{"formula": "AlTaCSi", "sg": "No. 160", "xc": "PBE", "lattice parameter a [angstrom]": 3.052, "unit cell dimension c [angstrom]": 19.81, "D_calc [g/cc]": 7.729, "avg. NN distance r_NN [angstrom]": 2.256, "shortest interatomic distance [angstrom]": 2.042}
{"formula": "LaYO₃", "sg": "No. 12", "xc": "PBEsol", "lattice parameter a [angstrom]": 13.41, "unit-cell edge length b [angstrom]": 3.758, "unit cell dimension c [angstrom]": 6.600}
{"formula": "InGaNAs", "sg": "P3m1", "xc": "PBEsol", "lattice parameter a [angstrom]": 3.623, "unit cell dimension c [angstrom]": 6.577}
{"formula": "Mg₃Bi", "sg": "No. 221", "xc": "PBEsol", "lattice parameter a [angstrom]": 4.563}
{"formula": "ordered Sn₀.₂₅Si₀.₇₅O₂", "sg": "No. 10", "case": "N_O (site 4 of 4), 12.5% N-doped", "xc": "PBE", "lattice parameter a [angstrom]": 4.358, "unit-cell edge length b [angstrom]": 2.840, "unit cell dimension c [angstrom]": 8.969, "mean distance between the dopant and its 3 nearest neighbours [angstrom]": 1.974, "atomic volume change ΔΩ/Ω_0 [%]": 1.705}
{"formula": "MoTaSTe₃", "sg": "No. 156", "case": "Bi_Te (site 3 of 3), 8.33% Bi-doped", "xc": "PBE+D3(BJ)", "lattice parameter a [angstrom]": 3.456, "unit cell dimension c [angstrom]": 13.31, "mean distance between the dopant and its 3 nearest neighbours [angstrom]": 2.906, "atomic volume change ΔΩ/Ω_0 [%]": -0.383}
{"formula": "WTi₃Te₈", "sg": "No. 187", "xc": "rVV10", "lattice parameter a [angstrom]": 3.759, "unit cell dimension c [angstrom]": 27.42}
{"formula": "TlPbI₃", "sg": "No. 63", "experiment": "a = 4.625, b = 14.885, c = 11.857 Å (diffraction, on the paper's own axes)", "xc": "r2SCAN", "lattice parameter a [angstrom]": 4.663, "unit-cell edge length b [angstrom]": 15.29, "unit cell dimension c [angstrom]": 11.89}
{"formula": "HfTaNbC₃", "sg": "No. 107", "case": "Mo_Nb, 1-in-5 replacement", "xc": "r2SCAN", "lattice parameter a [angstrom]": 3.195, "unit cell dimension c [angstrom]": 13.54, "mean distance between the dopant and its 6 nearest neighbours [angstrom]": 2.272, "atomic volume change ΔΩ/Ω_0 [%]": -0.404}
{"formula": "SnGe₂SiO₈", "sg": "No. 5", "case": "Sb_Ge, 1-in-4 replacement", "xc": "PBEsol", "lattice parameter a [angstrom]": 6.885, "unit-cell edge length b [angstrom]": 7.109, "unit cell dimension c [angstrom]": 7.802, "mean distance between the dopant and its 4 nearest neighbours [angstrom]": 1.986, "atomic volume change ΔΩ/Ω_0 [%]": 4.148}
{"formula": "ordered Ga₀.₂Al₀.₈As", "sg": "No. 8", "case": "Cd_Al (site 1 of 4), 25% Cd-doped", "xc": "r2SCAN", "lattice parameter a [angstrom]": 13.50, "unit-cell edge length b [angstrom]": 4.009, "unit cell dimension c [angstrom]": 10.02, "mean distance between the dopant and its 4 nearest neighbours [angstrom]": 2.633, "atomic volume change ΔΩ/Ω_0 [%]": 3.951}
{"formula": "MgCd2ZnSe4", "sg": "I-4", "xc": "PBE", "lattice parameter a [angstrom]": 6.037, "unit cell dimension c [angstrom]": 12.03}
{"formula": "ordered LiMg₀.₇₅Cd₀.₂₅", "sg": "No. 166", "case": "Au_Mg (14-fold site), 8.33% Au-doped", "xc": "LDA", "lattice parameter a [angstrom]": 4.624, "unit cell dimension c [angstrom]": 22.77, "mean distance between the dopant and its 14 nearest neighbours [angstrom]": 2.945, "atomic volume change ΔΩ/Ω_0 [%]": -2.021}
{"formula": "MoPt2-type VNi₂", "case": "Pt_Ni, 25% Pt-doped", "xc": "LDA", "lattice parameter a [angstrom]": 2.525, "unit-cell edge length b [angstrom]": 3.581, "unit cell dimension c [angstrom]": 7.653, "mean distance between the dopant and its 12 nearest neighbours [angstrom]": 2.543, "atomic volume change ΔΩ/Ω_0 [%]": 8.338}
{"formula": "NiAs-type VP", "sg": "P63/mmc", "experiment": "a = 3.18 Å (NiAs type), density = 4.993 g/cm³ (X-ray)", "xc": "PBEsol", "lattice parameter a [angstrom]": 3.085, "unit cell dimension c [angstrom]": 6.254, "D_calc [g/cc]": 5.279, "avg. NN distance r_NN [angstrom]": 2.370, "shortest interatomic distance [angstrom]": 2.370}
{"formula": "MoPt", "sg": "No. 51", "experiment": "a = 4.475, b = 2.729, c = 4.914 Å (on the paper's own axes); MoPt (phase not stated): density = 15.7 g/cm³ (approximate)", "xc": "PBEsol", "lattice parameter a [angstrom]": 4.455, "unit-cell edge length b [angstrom]": 2.719, "unit cell dimension c [angstrom]": 4.910, "D_calc [g/cc]": 16.25, "avg. NN distance r_NN [angstrom]": 2.719, "shortest interatomic distance [angstrom]": 2.719}
{"formula": "Si₃CO₈", "sg": "No. 5", "xc": "PBEsol", "lattice parameter a [angstrom]": 6.569, "unit-cell edge length b [angstrom]": 6.560, "unit cell dimension c [angstrom]": 6.520}
{"formula": "InGaPSb", "sg": "No. 156", "xc": "PBE", "lattice parameter a [angstrom]": 4.295, "unit cell dimension c [angstrom]": 21.21}
{"formula": "ordered Sn₀.₂Ge₀.₄Si₀.₄", "sg": "No. 8", "case": "Al_Si (site 3 of 4), 1-in-12 replacement", "xc": "PBE", "lattice parameter a [angstrom]": 7.144, "unit-cell edge length b [angstrom]": 4.128, "unit cell dimension c [angstrom]": 17.00, "mean distance between the dopant and its 4 nearest neighbours [angstrom]": 2.565, "atomic volume change ΔΩ/Ω_0 [%]": 0.055}
{"formula": "CrMoO₆", "sg": "No. 11", "xc": "rev-vdW-DF2", "lattice parameter a [angstrom]": 4.041, "unit-cell edge length b [angstrom]": 3.575, "unit cell dimension c [angstrom]": 13.65, "D_calc [g/cc]": 4.109, "avg. NN distance r_NN [angstrom]": 1.710, "lattice angle β of the conventional cell [deg]": 90.25}
{"formula": "Al₃PAs₂", "sg": "No. 156", "xc": "PBEsol", "lattice parameter a [angstrom]": 3.967, "unit cell dimension c [angstrom]": 9.718}
{"formula": "MgCd3S4", "sg": "Amm2", "xc": "PBE", "lattice parameter a [angstrom]": 4.157, "unit-cell edge length b [angstrom]": 8.305, "unit cell dimension c [angstrom]": 11.73}
{"formula": "L12 NbZn₃", "experiment": "a = 3.932 Å (Cu3Au type)", "xc": "PBEsol", "lattice parameter a [angstrom]": 3.879}
{"formula": "NbSe2", "case": "sheet", "xc": "PBE", "lattice parameter a [angstrom]": 3.474, "distance between the outermost atomic planes [angstrom]": 3.357}